DFT results

hybrid DFT (HSE06) gives trigonal BiCuTe2 (#156) a volume of 29.7 Å³ per atom.
vdW-DF-cx gives ZnGaAl2 (P4/mmm) a net moment of 0.00 μB per atom.
DFT (r2SCAN) predicts that a (001)-oriented orthorhombic Ir2InP surface (#59) has a surface energy of 1.33 J/m².
DFT (r2SCAN) gives monoclinic Ba4Ca2LaAgHf8O24 (#6) (temperature: 300) a lattice thermal conductivity along c at 300 K by the Boltzmann equation in r2SCAN of 1.63 W/(m K).
r2SCAN+rVV10 gives rhombohedral Al10As4S9 (#146) a density of 2.78 g/cm³, an energy above competing phases of 36 meV/atom and a cohesive energy of 4.36 eV/atom.
Boltzmann equation in r2SCAN predicts that tetragonal AgCu2VSe4 (#111) (temperature: 300) has a mean lattice thermal conductivity in r2SCAN at 300 K of 3.6 W/(m K), a lattice thermal conductivity in its worst direction at 300 K by the Boltzmann equation in r2SCAN of 2.62 W/(m K), a ratio of the best direction's lattice thermal conductivity to the worst's at 300 K by the Boltzmann equation in r2SCAN of 1.54, a mean width of the phonons, as a share of their frequency, at 300 K by the Boltzmann equation in r2SCAN of 2.20 % and a share of the lattice thermal conductivity that is tunnelling between modes at 300 K by the Boltzmann equation in r2SCAN of 1.55 %.
DFT (r2SCAN) predicts that cubic Sc4Os7Ge6 (#229) has a largest atomic moment of 0.17 μB, a magnetisation of 0.05 T and a size of the spin polarisation at Fermi level of 12 %.
DFT (r2SCAN) predicts that triclinic Ti6Ta5NbN14 (#1) has a volume of 10.5 Å³ per atom.
DFT (r2SCAN) predicts that a (210)-oriented cubic zinc sulfide surface (#205) has a surface energy of 0.47 J/m².
DFT (r2SCAN) predicts that rhombohedral thallium indium diselenide (#160) has a volume of 27.2 Å³ per atom. In the lab, TlInSe2 (I4/mcm) shows a volume of 27.90 Å³/atom (diffraction).
revTPSS gives L12 Fe3Ni a volume of 11.1 Å³ per atom.
r2SCAN+U predicts that monoclinic Nb5V4O12 (#6) has an energy of formation of -2.38 eV per atom.
Boltzmann equation in r2SCAN predicts that tetragonal InAl3Sb4 (#121) (temperature: 300) has a mean lattice thermal conductivity at 300 K by the Boltzmann equation in r2SCAN of 20.08 W/(m K), a lattice thermal conductivity in its worst direction at 300 K by the Boltzmann equation in r2SCAN of 18.58 W/(m K), a ratio of the best direction's lattice thermal conductivity to the worst's at 300 K by the Boltzmann equation in r2SCAN of 1.12, a mean width of the phonons, as a share of their frequency, at 300 K by the Boltzmann equation in r2SCAN of 0.33 % and a share of the lattice thermal conductivity that is tunnelling between modes at 300 K by the Boltzmann equation in r2SCAN of 0.31 %.
DFT (r2SCAN) predicts that rhombohedral Ni3Ga2SbO8 (#166) has a theoretical band gap of 0.00 eV.
Meep, on r2SCAN+U with the gap of HSE06 gives delafossite CuRhO2 a wire-grid extinction ratio at 248 nm of 33.6 dB and a wire-grid transmittance at 248 nm of 44 %.
r2SCAN+rVV10 gives tetragonal InGa2AlSb4 (#111) a shear modulus of 30 GPa and a Young's modulus of 76 GPa.
r2SCAN+rVV10 predicts that orthorhombic HgBeTe2 (#33) has a volume of 27.7 Å³ per atom.
DFT (r2SCAN) gives monoclinic scandium(III) sulfide (#12) an energy of formation of -2.17 eV per atom. When Sc2S3 (Fddd) is measured, the formation enthalpy is -1171.5 kJ/mol (298 K).
HSE06+D3 gives monoclinic (NF3)(CF4) (#8) a net moment of 0.00 μB per atom.
DFT (r2SCAN) gives a (01-13)-oriented trigonal CeCdN2 surface (#156) (remark: may be polar) a surface energy of 1.19 J/m².
r2SCAN+rVV10 gives InGaP2 (Pmc21) a volume of 22.7 Å³ per atom.
hybrid DFT (HSE06) predicts that PdAsSe (Pbcn) has a theoretical least direct gap of 1.26 eV.
DFT (r2SCAN) predicts that orthorhombic Na3Ag2AuS3 (#63) has a bulk modulus of 20 GPa.
r2SCAN+D4 gives a (0001)-oriented rhombohedral germanium triphosphide surface (#166) a work function of 5.11 eV.
an optimally tuned hybrid with spin-orbit coupling gives cubic yttrium oxide a theoretical band gap of 6.54 eV. When it is measured, the band gap is 5.6 eV (approximate).
DFT (r2SCAN) gives rhombohedral NaW2N3 (#166) a density of 11.41 g/cm³, a cohesive energy of 5.81 eV/atom and a states at Fermi level of 0.20 per eV per atom.
r2SCAN+rVV10 predicts that cubic Hg3Sn (#221) has an energy of formation of 0.11 eV per atom.
DFT (r2SCAN) gives triclinic Lu4Zr3O12 (#2) a static permittivity of 20.3.
hybrid DFT (HSE06) gives tetragonal MgHgZn2Se4 (#121) a theoretical least direct gap of 1.98 eV.
Boltzmann equation in PET-OMat, on a structure that the potential relaxed and DFT didn't gives trigonal NaNpSbO6 (#149) (temperature: 300) a share of the lattice thermal conductivity that is tunnelling between modes at 300 K by the Boltzmann equation in a learned potential of 6.00 %, a share of the heat-carrying phonons' scattering that is by four-phonon collisions at 300 K by the Boltzmann equation in a learned potential of 9.0 %, a free path beyond which half of the heat is carried at 300 K by the Boltzmann equation in a learned potential of 20.5 nm, a lattice thermal conductivity along a at 300 K by the Boltzmann equation in a learned potential of 6.24 W/(m K), a lattice thermal conductivity along b at 300 K by the Boltzmann equation in a learned potential of 6.24 W/(m K) and a lattice thermal conductivity along c at 300 K by the Boltzmann equation in a learned potential of 1.05 W/(m K).
DFT (PBEsol) gives monoclinic BaAg9 (#12) a volume of 22.0 Å³ per atom.
DFT (r2SCAN) predicts that orthorhombic NaCu2AsS4 (#31) has a density of 3.62 g/cm³, an energy above competing phases of 38 meV/atom and a cohesive energy of 3.42 eV/atom.